Calculated properties

Crystal	Symmetry	Case	measured	Method	Result
ZnTi₂N	P6₃/mmc	point defect Cr(Zn), 1-in-8 replacement	-	r²SCAN	a-axis lattice constant 2.991 Å; lattice parameter c 13.44 Å; mean dopant–neighbour distance over the 12 closest atoms 2.906 Å; volume change per atom 0.102 %
SnPb₃Te₂Se₂	C2/m	-	-	r²SCAN	a-axis lattice constant 7.736 Å; b 4.468 Å; lattice parameter c 14.80 Å; density 7.604 g cm⁻³; ⟨dNN⟩ 3.129 Å; mean separation ⟨d⟩ between tellurium and its 6 closest neighbors 3.212 Å
Zn₅Mg₃S₅Se₃	Pm	point defect Li(Zn) (site 4 of 5), 1-in-10 replacement	-	r²SCAN	a-axis lattice constant 6.871 Å; b 3.919 Å; lattice parameter c 13.02 Å; mean dopant–neighbour distance over the 4 closest atoms 2.458 Å; volume change per atom -0.102 %
Cd₂MgCl₆	C2/m	-	-	HSE06+D3	a-axis lattice constant 16.19 Å; b 3.783 Å; lattice parameter c 7.428 Å; density 3.435 g cm⁻³; ⟨dNN⟩ 2.567 Å; conventional unit-cell parameter β 101.0 degrees
orthorhombic MnLaO₃	-	-	a = 5.542, b = 5.732 Å (orthorhombic perovskite, on the paper's own axes)	r²SCAN	a-axis lattice constant 5.540 Å; b 7.828 Å; lattice parameter c 5.543 Å
Ni₂PtSi₃	R3m	-	-	r²SCAN	a-axis lattice constant 3.704 Å; lattice parameter c 20.56 Å
TiCo2Ga	Fm-3m	Nb substituting for Ti, 1 in 8	-	PBEsol	a-axis lattice constant 5.771 Å; mean dopant–neighbour distance over the 8 closest atoms 2.512 Å; volume change per atom 0.945 %
Ni₂PtFe₂Mn	Pm	point defect Li(Ni) (next to 6 Fe, 2 Mn, 3 Ni and 1 Pt), Li doping level: 12.5%	-	PBEsol	a-axis lattice constant 4.408 Å; b 2.631 Å; lattice parameter c 6.242 Å; mean dopant–neighbour distance over the 12 closest atoms 2.581 Å; volume change per atom 0.371 %